Calculated properties

| Crystal | Space group | Case | Method | Remark | Result | experimental value |
|---|---|---|---|---|---|---|
| tetragonal Mn₂BaPAs | I4mm | Ge_As center, 1/5 substitution | LDA | doubtful: the cells may be in different spin or electronic states, so their differences needn't come from the stated change | mean density of states in a window of roughly ±0.4 eV centred on E_F 0.771 states/eV per atom | - |
| V₂PtTe₆ | - | Cl_Te center (next to 1 Pt and 2 V) in a sheet, 1/18 substitution | HSE | - | electron work function 5.39 eV | - |
| orthorhombic ordered Ba₀.₅Sr₀.₅Al | Cmcm | - | rev-vdW-DF2 | doubtful: it includes the strain energy of another functional's geometry | E_form -0.21 eV/atom | - |
| cubic PbRhZrLi | F4̄3m | (110) surface, d_slab = 9.2 Å | r²SCAN | - | electron affinity 2.99 eV | - |
| tetragonal Ag₅Pt₄ | I4/mmm | - | SevenNet-l3i5 (machine-learned potential) | - | E_form 0.07 eV/atom | - |
| orthorhombic BiNbTi₆ | Amm2 | Sb_Bi center, 1/4 substitution | r2SCAN+SOC | doubtful: it includes the strain energy of another functional's geometry | substitution energy E_sub -1.10 eV | - |
| trigonal VB₂ (vanadium diboride) | P3̄m1 | Te_B center, 1/36 substitution | OFR2 | doubtful: it includes the strain energy of another functional's geometry | substitution energy E_sub 11.46 eV | - |
| monoclinic Ag₂SiSe₃ | P2₁/c | (010) surface, d_slab = 3.4 Å | GGA-PBEsol | - | E_surf 0.28 J/m² | - |
| orthorhombic Bi₂Se₂Te | Immm | (100) surface, d_slab = 12.7 Å | TASK | - | theoretical lowest direct band-gap energy E_dir 1.641 eV | bulk Bi2Se2Te (alloy, R-3m): band gap = 0.25 eV (ARPES at 10-80 K) |
| monoclinic CoAl₁₃Nb₁₂ | Cm | close dopant pair | r2SCAN+SOC | - | mean density of states in a window of roughly ±0.4 eV centred on E_F 0.556 states/eV per atom | - |
| rhombohedral Sn₂Pb₃Se₂Te₃ | R3m | (112̄0) surface, d_slab = 4.4 Å | HSE | - | mean nearest-neighbor separation 2.866 Å; film thickness t from the outermost nuclear positions 2.124 Å; shortest interatomic distance d_min 2.745 Å | - |
| monoclinic Y₂OS₂ | P2₁/c | (001) surface, d_slab = 6.7 Å | r2SCAN+rVV10 | - | IP 6.23 eV | - |
| monoclinic Hf₃S₂Se₂Te₂ | C2 | - | r2SCAN+D3(BJ) | - | theoretical lowest direct band-gap energy E_dir 1.182 eV | - |
| GaAl4AsSb4 | Imm2 | - | r²SCAN | - | atomic volume 28.0 Å^3/atom | - |
| trigonal Zn₅MgS₅Te | P3m1 | neutral Zn_Mg center, pure-element reservoirs, 48-atom supercell | r²SCAN | - | formation enthalpy 1.28 eV | - |
| orthorhombic zinc silicon nitride | - | Pt_Zn center, 1/8 substitution | optB86b-vdW | - | total spin moment m_s of the cell 1.999 μB; maximum local spin moment 1.023 μB | - |